| Compound | Symmetry | System | Theory | Remark | Result | expt. |
|---|---|---|---|---|---|---|
| Cs4 Cu1 O2 Rb1 Se1 | P4/mmm | F_O, 1 of 8 replaced | hybrid DFT (HSE06) | - | largest spin moment on one atom 0.073 μB | - |
| Ta4RhSn | I422 | - | hybrid DFT (HSE06) | - | computed band gap 0.00 eV | - |
| F6 In1 Mn1 V1(11-20) surface | P312 | film thickness 5.5 Å | PET-OMat-S (machine-learned potential) | - | surface energy 0.29 J/m2 | - |
| Heusler NbNi2Ga | Fm-3m | - | TM | - | density of states within about 0.4 eV of the Fermi level 0.655 states/eV per atom | - |
| F2 I2 O6 Sn1 | - | Cl_O (site 1 of 3) in a sheet, 1 of 18 replaced | HISS | doubtful | electron affinity 4.90 eV | - |
| Ac1 Bi1 Cd2 O6 | R3 | Cl_O (site 1 of 2), 1 of 18 replaced | MS0 | doubtful: the moment doesn't fit the electron count, so bands are partly filled on this k-mesh | net spin moment of the cell 0.877 μB; largest spin moment on one atom 0.181 μB | - |
| C2 Hf2 N1 Zr1 | P3m1 | B_C (next to 6 Hf), 12.5% B doping | hybrid DFT (HSE06) | - | density of states within about 0.4 eV of the Fermi level 0.138 states/eV per atom | - |
| Al1 Pt4 Sr2 Zn3 | P-4m2 | V_Zn[0] (4-fold site), vs. pure elements, 40 atoms/cell | PET-OMAD-S (machine-learned potential) | - | defect formation energy 1.64 eV | - |
| C6 Nb5 Ti1 | C2/m | V_Nb[0] (site 3 of 3), supercell size: 36 atoms | BEEF-vdW | - | density of states within about 0.4 eV of the Fermi level 0.310 states/eV per atom | - |
| Co1 Cu5 Sn6(11-20) surface | R-3 | film thickness 10.6 Å | BEEF-vdW | doubtful | density of states within about 0.2 eV of the Fermi level 0.635 states/eV per atom | - |
| Hg2 Te5 Zn3(010) surface | Cm | film thickness 8.8 Å | DFT (LDA) | - | electron affinity 3.98 eV | - |
| O8 Pt3 Zn2 | C2/m | - | DFT (r2SCAN) | - | mean electron mass 0.97 m_e | - |
| rutile iridium oxide | - | Ga_Ir, 1 of 8 replaced | DFT (r2SCAN) | - | substitution energy -2.69 eV | - |
| low cristobalite (silica) | - | - | hybrid DFT (HSE06) | - | computed smallest direct gap 7.424 eV | SiO2 (P42/mnm): optical gap = 8.75 eV (single crystal, 290 K, optical absorption threshold) |
| Mo5 Sc1 | Cmmm | - | MACE-MPA-0 (machine-learned potential) | - | shear modulus (Hill average) 86.32 GPa; Young's modulus (Hill average) 232.5 GPa; Poisson's ratio (Hill average) 0.347; longitudinal speed of sound in a polycrystal 6.437 km/s; transverse speed of sound in a polycrystal 3.116 km/s; elastic Debye temperature 410.9 K | - |
| NiAs-type niobium monosulfide | P6_3/mmc | Te_S, 1 of 18 replaced | r2SCAN+SOC | - | substitution energy 2.44 eV | - |